Calculated properties

LDA predicts that zinc-blende aluminum nitride has a volume per atom of 10 Å³ per atom. Experimentally, AlN (P63mc) has a volume of 10.43 Å³/atom (diffraction).

MS2 predicts that ordered Hg0.5Mg0.5Se (Pmc21) (+1.2% biaxial strain in the (001) plane) has a volume per atom of 28 Å³ per atom.

GFN1-xTB (tight binding) predicts that Pb3SeTe2 (Immm) (+2% biaxial strain in the (001) plane) has a volume per atom of 29 Å³ per atom.

r2SCAN predicts that SO3 (Pnma) has a volume per atom of 11 Å³ per atom. Experiment gives SO3 (Pna21) a volume of 14.49 Å³/atom (diffraction).

OFR2 gives B4P2AsSb (R3m) a volume per atom of 14 Å³ per atom.

r2SCAN gives SiSe2 (silicon diselenide) (P42/mnm) a volume per atom of 22 Å³ per atom. In the lab, SiSe2 (Ibam) shows a volume of 28.28 Å³/atom (diffraction).

PET-OMat-S (machine-learned potential) gives FeSi-type RuGe (-1% uniaxial strain along [001]) a volume per atom of 15 Å³ per atom.

r2SCAN predicts that Mg2Nb2O7 (C2/m) has a volume per atom of 13 Å³ per atom.